When AlPd$_{2}$Ta (#123) ((001)-plane biaxial strain: -1%) is calculated with DFT (PBEsol), the electronic density of states near the Fermi level (within about 0.2 eV) is 0.618 states/eV per atom, the Fermi-surface average of v$_{F}$ is 5.076 10⁵ m/s, the total energy per atom referenced to zero strain is 2.067 meV atom⁻¹ and the average in-plane stress (σ$_{xx}$ + σ$_{yy}$)/2 (tensile > 0) is -2.110 GPa.
We ran HSE06 hybrid DFT on InZr$_{3}$Hf$_{2}$ (#123) and found that its electronic density of states near the Fermi level (within about 0.2 eV) is 0.889 states/eV per atom.
We ran HSE06 hybrid DFT on Sc2TeS (P63/mmc) (-1.2% biaxial strain in the (0001) plane) and found that its electronic density of states near the Fermi level (within about 0.2 eV) is 0.219 states/eV per atom, its total energy per atom referenced to zero strain is 2.894 meV atom⁻¹ and its average in-plane stress (σ$_{xx}$ + σ$_{yy}$)/2 (tensile > 0) is -1.866 GPa.
When AlGaY$_{2}$ (#123) is calculated with HSE12s, the electronic density of states near the Fermi level (within about 0.2 eV) is 0.348 states/eV per atom, the Fermi-surface average of v$_{F}$ is 5.695 10⁵ m/s, the polycrystalline shear modulus in the Voigt-Reuss-Hill approximation is 39.34 GPa, the aggregate Young's modulus Y (VRH) is 98.29 GPa, the elastic stiffness constant C$_{11}$ is 92.32 GPa and the elastic stiffness constant C$_{12}$ is 51.69 GPa.
When CdPtMg$_{2}$Sr (#107) is calculated with r²SCAN+SOC, the electronic density of states near the Fermi level (within about 0.2 eV) is 0.469 states/eV per atom.
We ran LDA (VWN) on Fe$_{3}$MoSi$_{2}$ (#123) (-0.8% strain applied along the [001] axis) and found that its electronic density of states near the Fermi level (within about 0.2 eV) is 0.554 states/eV per atom.
When InPd$_{3}$ (#221) ((111)-plane biaxial strain: +0.75%) is calculated with r²SCAN+SOC, the electronic density of states near the Fermi level (within about 0.2 eV) is 0.724 states/eV per atom, the Fermi-surface average of v$_{F}$ is 3.824 10⁵ m/s, the total energy per atom referenced to zero strain is 1.427 meV atom⁻¹ and the average in-plane stress (σ$_{xx}$ + σ$_{yy}$)/2 (tensile > 0) is 1.862 GPa.
We ran DFT (PBEsol) on RuNbTa (#107) and found that its electronic density of states near the Fermi level (within about 0.2 eV) is 0.920 states/eV per atom, its Fermi-surface average of v$_{F}$ is 3.911 10⁵ m/s, its polycrystalline shear modulus in the Voigt-Reuss-Hill approximation is 66.50 GPa, its aggregate Young's modulus Y (VRH) is 182.8 GPa, its elastic stiffness constant C$_{11}$ is 307.2 GPa and its elastic stiffness constant C$_{12}$ is 258.5 GPa.
When MoPAs (#36) ((001)-plane biaxial strain: -2.25%) is calculated with LAK, the electronic density of states near the Fermi level (within about 0.2 eV) is 0.135 states/eV per atom.
When AlNi$_{6}$Nb (#187) is calculated with r2SCAN meta-GGA, the electronic density of states near the Fermi level (within about 0.2 eV) is 0.412 states/eV per atom.
When AgPtLa$_{2}$ (#123) (at the lattice parameters of Y$_{2}$PtAg) is calculated with r2SCAN meta-GGA, the electronic density of states near the Fermi level (within about 0.2 eV) is 0.892 states/eV per atom, the Fermi-surface average of v$_{F}$ is 4.589 10⁵ m/s, the direction-averaged Drude plasma frequency is 5.869 eV, the ab-plane unscreened plasma frequency is 6.106 eV, the Drude plasma frequency for light polarized along c is 5.362 eV and the mean ρ$_{0}$ × λ over crystal directions is 8.285 10⁻¹⁶ Ω m².
When Hf$_{3}$S$_{5}$Te (#156) is calculated with revTPSS, the electronic density of states near the Fermi level (within about 0.2 eV) is 0.211 states/eV per atom.
We ran HSE06 hybrid DFT on Ga$_{3}$PdMg$_{2}$ (#25) (remark: doubtful: the k-mesh, or the interpolation on it, may be too coarse) and found that its electronic density of states near the Fermi level (within about 0.2 eV) is 0.323 states/eV per atom.
We ran AM05 on Ba2InO4 (I4/mmm) and found that its electronic density of states near the Fermi level (within about 0.2 eV) is 1.381 states/eV per atom.
We ran DFT (PBEsol) on AlGa$_{2}$PSb$_{2}$ (#156) (+0.75% strain applied along the [1$\bar{1}$00] axis) and found that its electronic density of states near the Fermi level (within about 0.2 eV) is 0.047 states/eV per atom, its total energy per atom referenced to zero strain is 0.365 meV atom⁻¹ and its axial stress under uniaxial loading (tensile positive) is 0.612 GPa.
We ran vdW-DF-cx on Ta3NbMo2 (P4/mmm) and found that its electronic density of states near the Fermi level (within about 0.2 eV) is 0.931 states/eV per atom.
When Zn$_{3}$Ta (#187) is calculated with HSE06 hybrid DFT, the electronic density of states near the Fermi level (within about 0.2 eV) is 0.395 states/eV per atom and the Fermi-surface average of v$_{F}$ is 6.280 10⁵ m/s.
We ran HSE06 hybrid DFT on CuNiTa (#187) and found that its electronic density of states near the Fermi level (within about 0.2 eV) is 0.578 states/eV per atom, its Fermi-surface average of v$_{F}$ is 5.629 10⁵ m/s, its polycrystalline shear modulus in the Voigt-Reuss-Hill approximation is 69.04 GPa, its aggregate Young's modulus Y (VRH) is 185.9 GPa, its elastic stiffness constant C$_{11}$ is 312.5 GPa and its elastic stiffness constant C$_{12}$ is 175.5 GPa.
When Ga5N4Sb (Cm) is calculated with r2SCAN meta-GGA (remark: doubtful), the electronic density of states near the Fermi level (within about 0.2 eV) is 0.094 states/eV per atom.
We ran TM on AlHf$_{4}$C$_{2}$Te (#187) and found that its electronic density of states near the Fermi level (within about 0.2 eV) is 0.203 states/eV per atom.
When PdPtTa$_{2}$ (#65) ((001)-plane biaxial strain: +0.5%) is calculated with BEEF-vdW, the electronic density of states near the Fermi level (within about 0.2 eV) is 0.702 states/eV per atom, the Fermi-surface average of v$_{F}$ is 5.088 10⁵ m/s, the total energy per atom referenced to zero strain is 1.039 meV atom⁻¹ and the average in-plane stress (σ$_{xx}$ + σ$_{yy}$)/2 (tensile > 0) is 2.245 GPa.
When SnSi3 (Pmma) (-3% uniaxial strain along [001], other dimensions held) is calculated with DFT-LDA, the electronic density of states near the Fermi level (within about 0.2 eV) is 0.112 states/eV per atom.
When InLaGe (#12) is calculated with HSE06 hybrid DFT, the electronic density of states near the Fermi level (within about 0.2 eV) is 0.243 states/eV per atom.
We ran HSE06 hybrid DFT on Sr2AlAu (Amm2) and found that its electronic density of states near the Fermi level (within about 0.2 eV) is 0.603 states/eV per atom and its Fermi-surface average of v$_{F}$ is 4.949 10⁵ m/s.
In experiments on W (Im-3m), the product of resistivity and mean free path is 10.1 10⁻¹⁶ Ω m² (film, by Fuchs' model, Fuchs-Sondheimer fit of resistivity against thickness). In experiments on unstrained W (Im-3m), the plasma energy is 6.4 eV and the plasma energy is 6.2 eV (295 K, Drude fit). When W (+1% strain along the [111] axis, no transverse cell relaxation) is calculated with r2SCAN meta-GGA, the electronic density of states near the Fermi level (within about 0.2 eV) is 0.400 states/eV per atom, the Fermi-surface average of v$_{F}$ is 8.502 10⁵ m/s, the direction-averaged Drude plasma frequency is 7.412 eV, the ab-plane unscreened plasma frequency is 7.433 eV, the Drude plasma frequency for light polarized along c is 7.370 eV and the mean ρ$_{0}$ × λ over crystal directions is 9.074 10⁻¹⁶ Ω m².
When NbAs (#160) (at the lattice parameters of ZrAs) is calculated with HSE06 hybrid DFT, the electronic density of states near the Fermi level (within about 0.2 eV) is 0.821 states/eV per atom and the Fermi-surface average of v$_{F}$ is 3.435 10⁵ m/s.
When BaMgIn3 (I4mm) is calculated with DFT (PBEsol), the electronic density of states near the Fermi level (within about 0.2 eV) is 0.358 states/eV per atom, the polycrystalline shear modulus in the Voigt-Reuss-Hill approximation is 18.98 GPa, the aggregate Young's modulus Y (VRH) is 48.76 GPa, the elastic stiffness constant C$_{11}$ is 55.59 GPa, the elastic stiffness constant C$_{12}$ is 20.67 GPa and the elastic stiffness constant C$_{13}$ is 31.73 GPa.
We ran r²SCAN+rVV10 on Mo2Si (I4/mcm) and found that its electronic density of states near the Fermi level (within about 0.2 eV) is 0.718 states/eV per atom.
We ran r2SCAN meta-GGA on CaAu4Ag2 (I4/mmm) and found that its electronic density of states near the Fermi level (within about 0.2 eV) is 0.300 states/eV per atom.
We ran r2SCAN meta-GGA on Lu2Pd2Ge (Immm) and found that its electronic density of states near the Fermi level (within about 0.2 eV) is 0.544 states/eV per atom, its direction-averaged Drude plasma frequency is 4.078 eV and its mean ρ$_{0}$ × λ over crystal directions is 15.27 10⁻¹⁶ Ω m².
We ran r²SCAN+SOC on Hf$_{2}$TiCN$_{2}$ (#107) (at the lattice parameters of TiNb$_{2}$CN$_{2}$) and found that its electronic density of states near the Fermi level (within about 0.2 eV) is 0.284 states/eV per atom.
When ZnCu$_{3}$ (#123) is calculated with DFT-LDA, the electronic density of states near the Fermi level (within about 0.2 eV) is 0.283 states/eV per atom and the Fermi-surface average of v$_{F}$ is 9.849 10⁵ m/s.